Computed values

| Crystal | Space group | System | Functional | Volume [A^3/atom] | lab value |
|---|---|---|---|---|---|
| SnC2N4 | Pn-3m | - | GGA-PBEsol | 27.7 | - |
| Cs$_{4}$Rb$_{4}$ZnHgBi$_{4}$ | C2/m, No. 12 | at 1.5 GPa | GGA-PBEsol | 46.5 | - |
| FePd$_{4}$Ni$_{4}$ | C2/m, No. 12 | - | EAM (force field) | 13.0 | - |
| In2Ga5P5Sb2 | R3m | at 1 GPa | r²SCAN | 23.8 | - |
| Hf$_{4}$MnRh$_{3}$ | P4/mmm, No. 123 | +2.4% uniaxial strain along [110] | PET-OMAD-S (machine-learned potential) | 16.6 | - |
| Zr2CrWTa4C8 | P-1 | +3% biaxial strain in the (001) plane | r²SCAN | 11.8 | - |
| SiO$_{2}$ | Ama2, No. 40 | at 16 GPa | GGA-PBEsol | 11.0 | SiO2 (P3121) at ambient pressure: volume 12.56 Å³/atom (diffraction) |
| C$_{16}$H$_{8}$O$_{3}$ | P2$_{1}$2$_{1}$2$_{1}$, No. 19 | - | rVV10 | 9.8 | - |
| Ta3Fe | Pm-3n | - | PET-OMat-S (machine-learned potential) | 16.4 | - |
| In3AlP3As | P3m1 | -0.75% biaxial strain in the (0001) plane | PET-MAD-S 1.6+D3(BJ) (machine-learned potential) | 24.4 | - |
| AlPd$_{6}$Te | P4/mmm, No. 123 | - | r2SCAN+SOC | 15.6 | - |
| CuNiSn | P$\bar{6}$2m, No. 189 | - | GGA-PBEsol | 14.5 | - |
| GaYN$_{2}$ | P$\bar{3}$m1, No. 164 | - | MACE-MPA-0+D3(BJ) (machine-learned potential) | 14.2 | - |
| Zn$_{4}$S$_{2}$SeTe | Pm, No. 6 | -1.6% biaxial strain in the (001) plane | Stillinger-Weber (force field) | 22.5 | - |
| NbWMoSe$_{6}$ | P3m1, No. 156 | - | rev-vdW-DF2 | 21.4 | - |
| Fe2PtPdNi4 | P4/mmm | - | GGA-PBEsol | 11.9 | - |